DFT results

Sr4HgSn2 in No. 166, Bi_Sn, 1 out of 8 by GGA-PBEsol → maximum atom-resolved spin moment 0.032 Bohr magnetons
Hf3Cr2C2N3 in No. 160, S_N (site 1 of 3), 1 out of 12 by HISS → maximum atom-resolved spin moment 2.707 Bohr magnetons
KFeAgF6 in No. 5 by GGA-PBEsol → maximum atom-resolved spin moment 3.511 Bohr magnetons
NiAl2O4 in No. 141 by HISS → maximum atom-resolved spin moment 1.747 Bohr magnetons
Cu2CdSnTe4 in No. 121, Mo_Cd, 1 out of 4 by HSE → maximum atom-resolved spin moment 1.820 Bohr magnetons
PdNiF6 in No. 148, (10-10) slab, 7.1 Å thick film by HSE → maximum atom-resolved spin moment 1.742 Bohr magnetons
PaCl4 in I41/amd, (110) surface, 8.8 Å film by HISS → maximum atom-resolved spin moment 0.937 Bohr magnetons
Ti2PtCuAl2 in No. 187, Mn_Ti, 1 out of 16 by HSE → maximum atom-resolved spin moment 4.316 Bohr magnetons
Na2RuF6 in No. 162 by HSE → maximum atom-resolved spin moment 1.675 Bohr magnetons
M-YTaO4 in No. 15, Ca_Ta, 1 out of 4 by r²SCAN (remark: doubtful) → maximum atom-resolved spin moment 0.669 Bohr magnetons
MnN4H8Cl2 in C2/m by LDA → maximum atom-resolved spin moment 4.307 Bohr magnetons
GdCuO2, film, in (11-20) orientation,, around 7 Å in thickness, indices relative to the ordered structure's axes, outermost Gd exchanged for Co by HISS → maximum atom-resolved spin moment 6.934 Bohr magnetons
HfVBr6 in No. 162 by r²SCAN → maximum atom-resolved spin moment 2.553 Bohr magnetons
BaIrPdO6 in No. 149, (11-20) slab, 5.2 Å thick film by r²SCAN → maximum atom-resolved spin moment 0.425 Bohr magnetons
T-YNbO4, Te_Nb, doped with 25% tellurium by LDA (remark: doubtful: the cells may differ in a second way, such as a distortion that only some of them made, so their differences needn't come from the stated change) → maximum atom-resolved spin moment 0.193 Bohr magnetons
KEuPdO3 in No. 12, (100) slab, 6.3 Å thick film by HISS → maximum atom-resolved spin moment 5.978 Bohr magnetons
LiNbFeSn in F-43m, (110) surface, 8.6 Å film by GGA-PBEsol → maximum atom-resolved spin moment 1.709 Bohr magnetons
V2MnBr6 in No. 12, free-standing 2D crystal, layer count 1 by PBEsol+SOC (remark: not the ground state) → maximum atom-resolved spin moment 4.423 Bohr magnetons, maximum on-site orbital magnetic moment (absolute value) 0.010 Bohr magnetons
Cs2NaFeCl6 double perovskite by HISS → maximum atom-resolved spin moment 4.262 Bohr magnetons; vs experiment: ordered moment 3.4 μB (for Fe, 1.5 K, neutron powder diffraction)
NiV2O6 in No. 15, (001) slab, 10.6 Å thick film by GGA-PBEsol → maximum atom-resolved spin moment 1.482 Bohr magnetons
orthorhombic CuGeO3 in No. 51, Nb_Ge, 1 out of 6 by rVV10 (remark: not the ground state) → maximum atom-resolved spin moment 0.581 Bohr magnetons
InGa2Al3P6 in No. 156, neutral Vac_In, supercell of 48 atoms by PBEsol+SOC → maximum atom-resolved spin moment 0.263 Bohr magnetons, maximum on-site orbital magnetic moment (absolute value) 0.002 Bohr magnetons
KCrS2 in No. 164 by mBEEF → maximum atom-resolved spin moment 3.128 Bohr magnetons; vs experiment: KCrS2 (R-3m): ordered moment 3.04 μB (for Cr, powder neutron diffraction)
Y2NiF8 in No. 12, (001) slab, 8.6 Å thick film by HSE → maximum atom-resolved spin moment 1.796 Bohr magnetons